Calculated properties

ZnMoO₄ (space group P1̄, triclinic) by hybrid DFT (HSE06) -> cell volume per atom 14.6 Å3/atom [measured: volume 14.27 Å³/atom (diffraction)]
Hf₁₂TiN₇ (space group R3̄, rhombohedral) by DFT (r2SCAN) -> cell volume per atom 14.8 Å3/atom
AgCuGa₂Te₂Se₂ (space group C2, monoclinic) by r2SCAN+rVV10 -> cell volume per atom 25.6 Å3/atom
TlAgTiTe₃ (space group P2₁/m, monoclinic) by r2SCAN+rVV10 -> cell volume per atom 27.9 Å3/atom
Sb6As2Te3 (space group R-3m) by r2SCAN+D4 -> cell volume per atom 29.5 Å3/atom
Ti₅AlPb₂ (space group I4/mcm, tetragonal) by DFT (r2SCAN) -> cell volume per atom 18.7 Å3/atom
Zn₇Sn₈BiAs₁₆ (space group P1, triclinic) by HSEsol -> cell volume per atom 25.5 Å3/atom
TiTa₂B₄ (space group Immm, orthorhombic) by DFT (r2SCAN) -> cell volume per atom 10.1 Å3/atom
YZr₃N₄ (space group Pm3̄m, cubic) by DFT (r2SCAN) -> cell volume per atom 12.6 Å3/atom
La2Cu2In (space group P4/mbm) by r2SCAN+rVV10 -> cell volume per atom 23.9 Å3/atom [measured: volume 24.39 Å³/atom (diffraction)]
AsSe₂ (space group C2, monoclinic) by r2SCAN+rVV10 -> cell volume per atom 26.7 Å3/atom
Pt18AlSiB15P (space group Cm), no spin by DFT (r2SCAN) -> cell volume per atom 12.5 Å3/atom
CaAl₂S₄ (space group P3̄m1, trigonal) by r2SCAN+rVV10 -> cell volume per atom 22.1 Å3/atom
Hf₃Ge (space group Pm3̄m, cubic) by DFT (r2SCAN) -> cell volume per atom 19.7 Å3/atom
Sc₃Ga₅ (space group Pnma, orthorhombic) by r2SCAN+rVV10 -> cell volume per atom 17.8 Å3/atom
Ag₂BiGa₂Al₇S₁₆ (space group C2, monoclinic) by hybrid DFT (HSE06) -> cell volume per atom 22.8 Å3/atom
Ba₃Ta₄O₁₂ (space group P4/mmm, tetragonal) by DFT (r2SCAN) -> cell volume per atom 13.9 Å3/atom
NaGdGeO4 (space group Pnma) by PBE0 -> cell volume per atom 14.3 Å3/atom
CaMgAu (space group Pnma, orthorhombic) by DFT (r2SCAN) -> cell volume per atom 23.5 Å3/atom
M'-LuTaO₄ by r2SCAN+U -> cell volume per atom 11.9 Å3/atom [measured: volume 11.92 Å³/atom (diffraction)]
body-centered tetragonal Pa, nonmagnetic calculation by DFT (r2SCAN) -> cell volume per atom 24.5 Å3/atom [measured: Pa (I4/mmm): volume 24.94 Å³/atom (diffraction)]
Ti₂PTe₂ (space group R3̄m, rhombohedral) by r2SCAN+D4 -> cell volume per atom 22.3 Å3/atom
WCr11Si24 (space group F222) by DFT (r2SCAN) -> cell volume per atom 11.8 Å3/atom
ordered GeTe₀.₇₅Se₀.₂₅ (space group R3m, rhombohedral) by r2SCAN+rVV10 -> cell volume per atom 26.4 Å3/atom